Formula, Space group, lab value, Functional, Volume [Å³ per atom]
Mg5Hg3, P63/mcm, volume 21.90 Å³/atom (diffraction), r2SCAN+rVV10, 21.1
Mg₂SiTe₄, Pnma, -, r2SCAN meta-GGA, 30.2
LuSi2, P6/mmm, volume 16.31 Å³/atom (diffraction), r2SCAN meta-GGA, 17.9
orthorhombic SiSe2, Ibam, volume 28.28 Å³/atom (diffraction), r2SCAN+D4, 28.4
Li₂FeVO₄ (lithium iron vanadium oxide), P1, -, r2SCAN+U, 8.8
Ru₃Be intermetallic, P4/mmm, -, r2SCAN meta-GGA, 12.1
NiRu₂Be₂Ge (nickel ruthenium beryllium germanide), P3̄m1, -, r2SCAN meta-GGA, 11.1
HfB₁₂ (hafnium boride), Fm3̄m, -, DFT (PBEsol), 7.6
NdAuAs₂ (neodymium gold arsenide), Pnma, -, r2SCAN+rVV10, 21.5
gamma-MnO₂, C2/m, volume 9.73 Å³/atom (diffraction), r2SCAN meta-GGA, 9.6
TiRuP₂ (titanium ruthenium phosphide), P6̄m2, -, r2SCAN meta-GGA, 14.7
PbLaAlS4, P21, -, r2SCAN meta-GGA, 24.6
CsLuCdTe₃ (cesium lutetium cadmium telluride), Cmcm, "volume 36.40 Å³/atom (293 K, diffraction)", r2SCAN+rVV10, 36.3
BLi₄N₅, Cmmm, -, HSE06 hybrid DFT, 12.5
LiCaCd intermetallic, Cmcm, -, r2SCAN meta-GGA, 25.1
Nb₃S₄ (niobium sulfide), P6₃/m, -, r2SCAN+rVV10, 19.3
CF₄MgN₂NaSc, Pnma, -, r2SCAN meta-GGA, 13.1
BaZnIn₃ intermetallic, I4mm, -, r2SCAN meta-GGA, 27.4
BrNOZn₃, P3m1, -, r2SCAN+rVV10, 15.2
NaBiSe₂ (sodium bismuth selenide), I4₁/amd, -, r2SCAN+rVV10, 25.9
ThBeSn intermetallic, I4₁md, -, r2SCAN meta-GGA, 22.6
NaSn₂As₃ (sodium tin arsenide), P3̄m1, -, r2SCAN meta-GGA, 24.2
Ba₃F₄I₂, I4/mmm, -, r2SCAN meta-GGA, 26.6
Rb₃K₈Ca₂H₇ (rubidium potassium calcium hydride), I4/mmm, -, r2SCAN meta-GGA, 41.4